First-principles data

[r2SCAN meta-GGA] orthorhombic Li2SiS3 [Pna21]: magnetic moment = 0.00 μB/atom
[HSE06 hybrid DFT] cubic ordered CsHg0.5Cd0.5F3 [Fm-3m]: theoretical band gap = 3.73 eV
[DFT (PBE)] rhombohedral titanous chloride [R-3c]: magnetic moment = 0.25 μB/atom
[r2SCAN meta-GGA] rhombohedral zinc fluorozirconate [R-3]: density = 3.83 g/cm³, energy above competing phases = 15 meV/atom, cohesive energy = 5.04 eV/atom
[r2SCAN meta-GGA] BaSc2OF6 [Amm2]: density = 4.26 g/cm³
[r2SCAN+rVV10] orthorhombic Sr2CdAs2 [Cmc21]: density = 5.10 g/cm³, energy above competing phases = -73 meV/atom, cohesive energy = 3.42 eV/atom
[r2SCAN meta-GGA] Li4BeO3 [C2221]: magnetic moment = 0.00 μB/atom
[DFT (PBE)] huntite-type erbium ferroborate [R32]: volume = 10.2 Å³/atom [measured: volume = 10.03 Å³/atom (296 K, diffraction)]
[r2SCAN meta-GGA] rhombohedral Cu3Co2O8 [R3m]: magnetic moment = 0.08 μB/atom
[DFT (PBEsol)] LaLu2Pt2 [P21/m]: density = 11.88 g/cm³, states at Fermi level = 0.67 per eV per atom
[r2SCAN meta-GGA] FeSi-type OsSi [P213]: magnetic moment = 0.00 μB/atom
[HSEsol] tetragonal dilithium telluride [P4/nmm]: volume = 20.8 Å³/atom [measured: Li2Te (Fm-3m): volume = 22.93 Å³/atom (diffraction)]
[r2SCAN+U] orthorhombic CoICl [I212121]: magnetic moment = 0.00 μB/atom
[r2SCAN meta-GGA] tetragonal Fe4CuAl8 [I4/mmm]: formation energy = -0.25 eV/atom
[r2SCAN+rVV10] LiPdRuF6 [P312]: density = 5.15 g/cm³, energy above competing phases = 62 meV/atom, cohesive energy = 4.04 eV/atom
[r2SCAN+U] rhombohedral Co3ScSnO8 [R-3m], spin-unpolarized: density = 5.44 g/cm³